Simulation summary

| Crystal | Symmetry | System | Functional | Remark | Result | experiment |
|---|---|---|---|---|---|---|
| monoclinic CaPb2WO6 (calcium lead tungsten oxide) | #12 | - | DFT (PBEsol) | - | bulk modulus B 114 GPa | - |
| orthorhombic MgHg4SeTe4 | #44 | - | GAM | - | formation energy per atom -0.2 eV/atom | - |
| ZnWO4 | P2/c | +1.2% uniaxial strain along [001] | DFT (PBEsol) | - | static dielectric constant ε_0 19 | unstrained ZnWO4 (P2/c): static permittivity = 15 (microwave permittivity) |
| trigonal Ba-Mg-Pd-Zn compound BaMgPd2Zn2 | #164 | - | HSE06 hybrid DFT | - | theoretical E_g 0.0 eV | - |
| tetragonal La-Zn-Ga compound La3Zn2Ga | #123 | - | HSEsol | - | theoretical E_g 0.0 eV | - |
| monoclinic MgMoSe4 (magnesium molybdenum selenide) | #15 | (010) in-plane biaxial strain of +3%, no out-of-plane cell relaxation | HSE03 | - | theoretical E_g 0.4 eV | - |
| rhombohedral LaNiSi2 (lanthanum nickel silicide) | #166 | - | r2SCAN meta-GGA | - | theoretical density 5.779 g/cm3; mean distance to the closest neighbouring atom 2.536 angstrom; a 3.920 angstrom; unit-cell parameter c 16.44 angstrom; ⟨d_NN⟩ (La site, 20-fold coordination) 3.506 angstrom | - |
| orthorhombic tridymite (SiO2) | #20 | +1% isotropic strain within the (001) plane | HSE06 hybrid DFT | - | a 5.080 angstrom; unit-cell parameter b 8.946 angstrom; unit-cell parameter c 8.354 angstrom; theoretical density 2.102 g/cm3; mean distance to the closest neighbouring atom 1.606 angstrom; d_min(O–first shell) 1.602 angstrom | SiO2 (C2221): a = 5.034, b = 8.755, c = 8.212 Å (diffraction, on the paper's own axes); unstrained SiO2 (α-tridymite, C2221): density = 2.26 g/cm³ (natural mineral) |
| orthorhombic TiSiC2 | #31 | - | r²SCAN+SOC | doubtful: it includes the strain energy of another functional's geometry | formation energy per atom -0.3 eV/atom | - |
| LiHgBiF6 | P3 | +0.5% uniaxial strain along [0001] | DFT (PBEsol) | - | total energy per atom referenced to zero strain 0.076 meV atom⁻¹; tension-positive uniaxial stress 0.395 GPa | - |
| hexagonal W-Ru compound WRu3 | #194 | - | PBEsol+DMFT | - | maximum dynamically screened moment of a d shell in the paramagnetic state 0.088 μ_B; max. instantaneous d moment 1.547 μ_B; quasiparticle mass enhancement 1/Z 1.141 | - |
| monoclinic ordered Sr0.5Ba0.5O2 | #12 | - | WC | - | conduction-band effective mass 0.56 mₑ | - |
| hexagonal AuIrO2 (gold iridium oxide) | #194 | - | LAK | - | formation energy per atom -0.6 eV/atom | - |
| rhombohedral Cu2Zn3O5 (copper zinc oxide) | #160 | at the lattice parameters of Cd2Zn3O5 | DFT (PBEsol) | - | D(E) averaged from about 0.2 eV below to about 0.2 eV above E_F 0.650 states/eV per atom | - |
| rhombohedral Al5N2P2As | #160 | -2% uniaxial strain parallel to [1-100] | r2SCAN meta-GGA | - | average volume per atom 16 Å³ per atom | - |
| tetragonal Zr-Pt-Ag-Au compound Zr8Pt2AgAu | #139 | - | EAM (force field) | - | average volume per atom 21 Å³ per atom | - |
| BeInAlSeS3 | P1 | - | RS-DDH | - | theoretical E_g 3.4 eV | - |
| tetragonal SrLa2S2F4 | #139 | +1% isotropic strain within the (001) plane | PET-MAD-S 1.6 (machine-learned potential) | - | total energy per atom referenced to zero strain 1.602 meV atom⁻¹; mean in-plane normal stress in the tension-positive convention 1.399 GPa | - |
| trigonal RbLiGeF6 | #149 | - | RS-DDH | - | theoretical E_g 12.3 eV | - |
| rhombohedral Ba4N2FCl | #166 | - | HSE06 hybrid DFT | without LO-TO splitting | highest-frequency Γ mode without LO–TO splitting 432 cm⁻¹ | - |
| orthorhombic ordered ZnSe0.8Te0.2 | #44 | - | DFT (PBEsol) | - | bulk modulus B 61 GPa | - |
| tetragonal Cu-In-Al compound Cu3InAl2 | #123 | - | LDA (VWN) | - | theoretical E_g 0.0 eV | - |
| orthorhombic Y2PtP (yttrium platinum phosphide) | #38 | at the lattice parameters of Ca2PtP | HSE06 hybrid DFT | - | D(E) averaged from about 0.2 eV below to about 0.2 eV above E_F 0.381 states/eV per atom; average band velocity magnitude at E_F 4.121 10⁵ m/s | - |
| HfVS4 | P2/m | - | r²SCAN+D3(BJ) | - | average volume per atom 20 Å³ per atom | - |
| orthorhombic Li2GeSe2Te | #44 | (001) in-plane biaxial strain of +3%, no out-of-plane cell relaxation | DFT (PBEsol) | without LO-TO splitting | highest-frequency Γ mode without LO–TO splitting 337 cm⁻¹ | - |
| tetragonal Au-Ag-Al compound AuAgAl2 | #123 | - | PET-OMat-S (machine-learned potential) | - | minimum optical phonon frequency ω_min at the Γ point (imaginary modes negative) 46.30 cm⁻¹ | - |
| cubic Ti-Ir-Bi compound TiIrBi | #216 | - | r2SCAN meta-GGA | - | bulk modulus B 152 GPa | - |
| hexagonal Hf4AsC2S | #187 | at the lattice parameters of Hf4AuC2S | DFT (PBEsol) | - | D(E) averaged from about 0.2 eV below to about 0.2 eV above E_F 0.298 states/eV per atom | - |
| trigonal MoSiC2 | #156 | - | vdW-DF-C09 | doubtful: it includes the strain energy of another functional's geometry | formation energy per atom 0.2 eV/atom | - |
| CoNiCuSn2 | P3m1 | on the lattice of CoNiCuAl2 | AM05 | - | D(E) averaged from about 0.2 eV below to about 0.2 eV above E_F 0.434 states/eV per atom | - |
| Rb2ZrClI5 | I4mm | - | B3PW91 | - | theoretical E_g 3.1 eV | - |
| tetragonal Mn-In-Al compound MnInAl | #131 | - | PBEsol+SOC | not the ground state | D(E) averaged from about 0.2 eV below to about 0.2 eV above E_F 0.523 states/eV per atom; max. atomic spin moment m_s 1.820 μ_B; largest single-atom μ_orb (magnitude) 0.008 μ_B | - |